Crystal & Space group & Case & Functional & Remark & Computed electronic band gap [eV] & experimental value \\
\hline
ScB$_4$P$_5$ & I$\bar{4}$, No. 82 & - & HSE06 & - & 1.82 & - \\
C11H17NO3 & P1 & +1.5% uniaxial strain along [001] & r2SCAN+D3(BJ) & - & 4.63 & - \\
orthorhombic ordered Sc2In0.5Al0.25Ga0.25 & Imm2, orthorhombic & - & HSE06 & - & 0.00 & - \\
MnGeO$_2$ & Cmc2$_1$, No. 36 & (010) in-plane biaxial strain of +1% & rev-vdW-DF2 & - & 0.41 & - \\
CdSiO3 & R-3 & - & HSE06 & - & 4.15 & CdSiO3 (P21/c): band gap 5.1 eV (powder, 10 K, synchrotron UV-VUV luminescence excitation edge) \\
CaPS$_3$ & R$\bar{3}$, No. 148 & - & r2SCAN+D3(BJ) & - & 3.12 & - \\
Ba2GaO3Br & P4/nmm & at 3 GPa & PBEsol & - & 1.93 & - \\
Bi$_2$WO$_6$ (bismuth tungstate) & Aea2, No. 41 & (100) in-plane biaxial strain of +2% & HSE06 & - & 3.72 & - \\
α-rhombohedral boron & - & +0.8% axial strain in the [11$\bar{2}$0] direction & HSE03 & - & 1.92 & unstrained B (β-rhombohedral, R-3m): band gap 1.56 eV \\
Zn$_2$Mg$_2$SiGeO$_8$ & Cm, No. 8 & P = 12 GPa & HSE06@PBE & - & 4.13 & - \\
GaInPt$_4$Hf$_4$Sb$_2$ & I$\bar{4}$, No. 82 & - & HSE06 & - & 1.28 & - \\
Zr$_3$Pb$_2$O$_8$ & C2/m, No. 12 & (010) in-plane biaxial strain of +1% & HSE06 & - & 4.57 & - \\
AgErTe$_2$ & P$\bar{4}$2$_1$m, No. 113 & P = 2 GPa & HSE06 & doubtful & 1.49 & - \\
TlBa$_2$PCl$_2$ & P$\bar{6}$m2, No. 187 & -0.75% axial strain in the [1$\bar{1}$00] direction & GW (G0W0 from LDA) & - & 1.42 & - \\
MgC$_2$ (magnesium acetylide) & P4$_2$/mnm, No. 136 & +1.6% biaxial strain parallel to (001), zero out-of-plane strain & r2SCAN & - & 2.97 & - \\
Cd$_7$S$_3$Te$_4$ & R3m, No. 160 & - & PBEsol+D3 & doubtful: the gap is so narrow that the bands may be crossed or inverted & 0.02 & - \\
CaTiO$_3$ (calcium titanate) & Amm2, No. 38 & - & DD-r2SCANH & - & 4.24 & CaTiO3 (perovskite): band gap 3.5 eV (approximate value) \\
Mg2ScPd9 & R-3m & - & r2SCAN & - & 0.00 & - \\
YNaK$_2$Cl$_6$ & R$\bar{3}$, No. 148 & (0001) in-plane biaxial strain of +1.5% & r2SCAN & - & 5.80 & - \\
PtSn4 & Ccce & +1% uniaxial strain along [100], other dimensions held & HSE12 & - & 0.00 & unstrained PtSn4 (orthorhombic PtSn4 type, Ccce): band gap 0 eV (metallic, no gap) \\
TaZrSrBaO$_6$ & P4/nmm, No. 129 & - & r2SCAN & - & 0.00 & - \\
orthorhombic ordered In0.75Al0.125Ga0.125P & Amm2, orthorhombic & - & r2SCAN & - & 1.42 & - \\
Al$_3$Fe$_2$ & I4/mmm, No. 139 & - & r2SCAN+rVV10 & - & 0.00 & - \\
Pb$_5$SSe$_3$Te & I4mm, No. 107 & - & HSE06 & - & 0.80 & - \\
HSbTe2 & C2/m & - & SCAN+rVV10 & - & 0.18 & - \\
C$_6$H$_5$N$_3$OS & P2$_1$, No. 4 & P = 6 GPa & HSE06+D3(BJ) & - & 2.95 & - \\
C$_{16}$H$_2$Br$_2$F$_{10}$N$_4$ & P$\bar{1}$, No. 2 & - & r2SCAN+D4 & - & 2.17 & - \\
Hf4SnS3Se7 & P3m1 & -0.8% uniaxial strain along [1-100] & PBE0 & - & 1.58 & - \\
CdTl$_2$ZnF$_6$ & P4/mmm, No. 123 & P = 3 GPa & PBEsol & - & 3.40 & - \\
Sn$_6$Cu$_3$Ag$_2$Pd & P3m1, No. 156 & +2% axial strain in the [0001] direction & r2SCAN & - & 0.00 & - \\
In$_2$BiLaO$_6$ & P$\bar{6}$m2, No. 187 & - & MGGAC & - & 1.66 & - \\
FePdCl$_4$ & I$\bar{4}$, No. 82 & ↑↑↓↓ & HSE06 & - & 1.68 & - \\